1. inverse trirutile Fe₂TeO₆: revPBE near-Fermi-level density of states (DOS, window half-width ≈ 0.4 eV) 0.402 states/eV per atom, spin polarization around the Fermi energy -44.62 %, largest local magnetic moment (spin contribution) 1.105 μ_B [expt.: ordered moment = 4.35 μB (for Fe, roughly, at 3 K, by neutron diffraction, on a polycrystal)]
2. Al3S4 (space group Fd-3m), neutral Al vacancy (4-fold site), 56-atom cell: r²SCAN near-Fermi-level density of states (DOS, window half-width ≈ 0.4 eV) 0.149 states/eV per atom
3. RuNi (space group R-3m, no. 166), neutral vacant Ni site (Va_Ni), 32 atoms per supercell: GGA-PBEsol near-Fermi-level density of states (DOS, window half-width ≈ 0.4 eV) 1.394 states/eV per atom
4. Li₂PdIn (space group F-43m, no. 216), Ga on the In site (Ga_In), sublattice concentration 1/8: vdW-DF-C09 near-Fermi-level density of states (DOS, window half-width ≈ 0.4 eV) 0.369 states/eV per atom
5. MnP-type NiSi (space group Pnma, no. 62): GGA-PBEsol near-Fermi-level density of states (DOS, window half-width ≈ 0.4 eV) 0.267 states/eV per atom
6. PdAu (space group R-3m, no. 166), biaxial ε_∥ = -0.5% in (0001) ∥ {111}_cubic: GGA-PBE (remark: doubtful) near-Fermi-level density of states (DOS, window half-width ≈ 0.4 eV) 0.612 states/eV per atom
7. Si2Ge5C (space group P-42m): revPBE near-Fermi-level density of states (DOS, window half-width ≈ 0.4 eV) 0.099 states/eV per atom
8. SnGeSb₂ (space group I-42d, no. 122): DFT-LDA (remark: doubtful: the k-mesh, or the interpolation on it, may be too coarse) near-Fermi-level density of states (DOS, window half-width ≈ 0.4 eV) 0.506 states/eV per atom
9. ZrGaH₃ (space group C2/c, no. 15), F on the H site (F_H) (next to 2 Ga, 2 H and 1 Zr), sublattice concentration 1/18: GGA-PBE near-Fermi-level density of states (DOS, window half-width ≈ 0.4 eV) 0.199 states/eV per atom
10. WMoN₂ (space group P6₃/mmc, no. 194), C on the N site (C_N), sublattice concentration 1/16: DFT-LDA near-Fermi-level density of states (DOS, window half-width ≈ 0.4 eV) 0.371 states/eV per atom
11. Hf₃NbC₄ (space group R-3m, no. 166), P on the C site (P_C) (next to 6 Hf), sublattice concentration 1/16: GGA-PBE near-Fermi-level density of states (DOS, window half-width ≈ 0.4 eV) 0.229 states/eV per atom
12. TiNbRuMo (space group F-43m, no. 216), neutral Ru-on-Ti antisite (Ru_Ti), 32 atoms per supercell: GGA-PBEsol near-Fermi-level density of states (DOS, window half-width ≈ 0.4 eV) 0.789 states/eV per atom
13. tetragonal CsO₂ (space group I4/mmm, no. 139), Ba on the Cs site (Ba_Cs), sublattice concentration 1/8: GGA-PBEsol (remark: doubtful) near-Fermi-level density of states (DOS, window half-width ≈ 0.4 eV) 1.146 states/eV per atom
14. SnSiGe2 (space group P-4m2), Ga substituting for Si, 25% Ga: r²SCAN near-Fermi-level density of states (DOS, window half-width ≈ 0.4 eV) 0.183 states/eV per atom
15. 1T-NbS₂ (space group P-3m1, no. 164), +1% biaxial strain in the (0001) plane: GGA-PBEsol near-Fermi-level density of states (DOS, window half-width ≈ 0.4 eV) 0.508 states/eV per atom
16. WC-type ZrTe: GGA-PBEsol near-Fermi-level density of states (DOS, window half-width ≈ 0.4 eV) 0.257 states/eV per atom
17. Mo5B2Si (space group Fmmm), C substituting for B, 1 in 8: GGA-PBEsol near-Fermi-level density of states (DOS, window half-width ≈ 0.4 eV) 0.621 states/eV per atom
18. PbSi₅ (space group P3m1, no. 156): DFT-LDA near-Fermi-level density of states (DOS, window half-width ≈ 0.4 eV) 0.140 states/eV per atom
19. LaCu₄Ni (space group Cmmm, no. 65): SCAN near-Fermi-level density of states (DOS, window half-width ≈ 0.4 eV) 0.499 states/eV per atom
20. KHgSb (space group P-6m2, no. 187): r²SCAN (remark: doubtful) near-Fermi-level density of states (DOS, window half-width ≈ 0.4 eV) 0.064 states/eV per atom
21. HfZrAl₆ (space group Cmcm, no. 63): PW91 near-Fermi-level density of states (DOS, window half-width ≈ 0.4 eV) 0.292 states/eV per atom
22. ZrTiInC (space group P-6m2): GGA-PBE near-Fermi-level density of states (DOS, window half-width ≈ 0.4 eV) 0.359 states/eV per atom
23. orthorhombic OsB2 (space group Pmmn), Fe substituting for Os, 1 in 8: r²SCAN near-Fermi-level density of states (DOS, window half-width ≈ 0.4 eV) 0.235 states/eV per atom
24. Sn₂GeSi (space group P3m1, no. 156), neutral vacant Ge site (Va_Ge) (next to 3 Si and 1 Sn), 32 atoms per supercell: r²SCAN near-Fermi-level density of states (DOS, window half-width ≈ 0.4 eV) 0.198 states/eV per atom